crystal & symmetry & experiment & method & bulk modulus [GPa] \\
\hline
tetragonal Cu$_2$TiZr$_3$ & P4mm, No. 99 & - & r²SCAN & 118 \\
rhombohedral Sr$_2$BaSb$_2$O$_8$ & R-3m, No. 166 & - & r²SCAN & 80 \\
MAX-phase V$_2$GeC & - & bulk modulus = 165 GPa (MAX phase) & r²SCAN & 196 \\
SrLaAu3 & Cmcm & - & r²SCAN & 58 \\
orthorhombic Sn$_7$Ti$_3$O$_{20}$ & Cmmm, No. 65 & - & r²SCAN & 216 \\
cubic InPtTi$_6$ & Fm-3m, No. 225 & - & r²SCAN & 131 \\
rhombohedral K$_2$ZrB$_2$O$_6$ & R-3m, No. 166 & - & r²SCAN & 78 \\
monoclinic SnAg$_2$F$_7$ & C2/c, No. 15 & - & r2SCAN+rVV10 & 58 \\
monoclinic Mn$_3$Se$_2$S$_4$ & P2$_1$/c, No. 14 & - & r²SCAN & 62 \\
monoclinic Ni$_2$Fe$_5$ & C2/m, No. 12 & - & r²SCAN & 183 \\
FeTa2S6 & P-31m & - & r2SCAN+U & 73 \\
rhombohedral aluminum fluoride & - & bulk modulus = 53.06 GPa (powder, 295 K, diamond-anvil X-ray diffraction) & r²SCAN & 47 \\
tetragonal GaAuFe$_2$Te$_4$ & I-42m, No. 121 & - & r2SCAN+rVV10 & 53 \\
Na3AsS4 & I-43m & - & r²SCAN & 26 \\
orthorhombic Co$_2$YSi & Pnma, No. 62 & - & r²SCAN & 116 \\
Nb3Mn7FeIn & P3m1 & - & r²SCAN & 99 \\
tetragonal NiFe$_3$ & P4/mmm, No. 123 & - & r²SCAN & 186 \\
hexagonal AlTa$_4$C$_3$ & P6$_3$/mmc, No. 194 & bulk modulus = 261 GPa (powder, anvil cell compression) & PBEsol & 249 \\
monoclinic Al$_2$TeS$_2$ & Cc, No. 9 & - & r²SCAN & 35 \\
mohite (dicopper tin trisulfide) & - & - & r²SCAN & 75 \\
cubic barium stannate & Pm-3m, No. 221 & bulk modulus = 146 GPa (cubic, ceramic) & r²SCAN & 159 \\
monoclinic Nb$_5$TiC$_4$ & C2/m, No. 12 & - & r²SCAN & 235 \\
orthorhombic La$_4$SiO$_2$ & Cmcm, No. 63 & - & r²SCAN & 81 \\
monoclinic TaMgLaSrO$_6$ & Pc, No. 7 & - & r²SCAN & 149 \\